Al$_{7}$Ru (space group P4/mmm) | HSE (remark: without LO-TO splitting) | ω$_{max}$(Γ): 363 cm^-1
Ba$_{2}$GeTe$_{2}$F$_{2}$ (space group P$\bar{4}$m2) | GGA-PBEsol (remark: without LO-TO splitting) | ω$_{max}$(Γ): 247 cm^-1
Ag$_{8}$TaSc (space group P4/m) | GGA-PBEsol (remark: without LO-TO splitting) | ω$_{max}$(Γ): 222 cm^-1
Ti$_{3}$C (space group Cmmm) | r²SCAN (remark: without LO-TO splitting) | ω$_{max}$(Γ): 689 cm^-1
Al$_{2}$CuNiPt$_{2}$Ti$_{2}$ (space group P$\bar{4}$m2), under 2.5 GPa | r²SCAN (remark: without LO-TO splitting) | ω$_{max}$(Γ): 345 cm^-1
CdTe (cadmium telluride) | r²SCAN (remark: without LO-TO splitting) | ω$_{max}$(Γ): 136 cm^-1 [measured: highest zone-centre phonon 141 cm⁻¹ (Raman scattering)]
AlN (space group Fm-3m) | GGA-PBEsol (remark: without LO-TO splitting) | ω$_{max}$(Γ): 466 cm^-1 [measured: AlN (F-43m): highest zone-centre phonon 646 cm⁻¹ (film, infrared spectroscopic ellipsometry)]
ordered GaP$_{0.2}$As$_{0.8}$ (space group Imm2) | GFN1-xTB (tight binding) (remark: without LO-TO splitting) | ω$_{max}$(Γ): 312 cm^-1